First-principles data

PBEsol gives Mg3Zn2Cd4Se9 (Cm, No. 8) a V/N of 26 Å3/atom. r2SCAN predicts that Fe2PdAl2B2 (Cmmm, No. 65) has a V/N of 11 Å3/atom. PBEsol predicts that Y3RhIn3Ge2 (P-62m, No. 189) has a V/N of 21 Å3/atom. PBEsol gives CrRu2Pt3 (Amm2, No. 38) a V/N of 14 Å3/atom. r2SCAN gives CaZnIn2N2 (Imma, No. 74) a V/N of 17 Å3/atom. PBEsol gives Ru3Co4Rh (Pmm2, No. 25) a V/N of 12 Å3/atom. MACE-MPA-0 (machine-learned potential) predicts that LaPd2Rh2Hg (Imm2, No. 44) has a V/N of 19 Å3/atom. PBEsol predicts that Cs2AgNbS4 (Fddd) has a V/N of 31 Å3/atom. When Cs2AgNbS4 (Fddd) is measured, the volume is 32.21 Å³/atom (diffraction). SevenNet-0 (machine-learned potential) gives HfZn3Al2Ga (C2/m, No. 12) a V/N of 18 Å3/atom. PET-OMat-S+D3(BJ) (machine-learned potential) predicts that HgIn2PbI4 (C2/m, No. 12) has a V/N of 38 Å3/atom. PET-OMat-S (machine-learned potential) predicts that VMoF6 (P4/mmm, No. 123) has a V/N of 17 Å3/atom. r2SCAN gives CuFeCoGe2 (Pmma, No. 51) (remark: doubtful: the cells may be in different spin or electronic states, so their differences needn't come from the stated change) a V/N of 13 Å3/atom. PET-OMat-S (machine-learned potential) predicts that V2Pd (P4/nmm, No. 129) has a V/N of 14 Å3/atom. rev-vdW-DF2 gives Sb8SeS5Te6 (Cm, No. 8) a V/N of 29 Å3/atom. r2SCAN predicts that Ge2Bi2Se5 (Cm, No. 8) has a V/N of 28 Å3/atom. PBEsol predicts that CuCo6Pd (Amm2, No. 38) has a V/N of 11 Å3/atom. EAM (force field) gives CoNi2Al2 (I4/mmm, No. 139) (remark: doubtful: it relaxed to a cell whose proportions differ from the given one's by over 8%) a V/N of 11 Å3/atom. SevenNet-0 (machine-learned potential) predicts that MgIn5O8 (F-43m, No. 216) has a V/N of 14 Å3/atom. PBEsol predicts that Na2CdSiSe4 (I-4, No. 82) has a V/N of 27 Å3/atom. r2SCAN gives TaTiCo5Ru (Pmm2, No. 25) a V/N of 12 Å3/atom. MACE-MPA-0 (machine-learned potential) gives Pd20Zn3Cd (I4/mmm, No. 139) a V/N of 15 Å3/atom. PBEsol gives Al4Si2SeS (I-4, No. 82) a V/N of 22 Å3/atom. r2SCAN predicts that Hf2CoSb (P21/m, No. 11) has a V/N of 19 Å3/atom. r2SCAN gives Ti2NiPtAl10 (I4/mmm, No. 139) a V/N of 16 Å3/atom.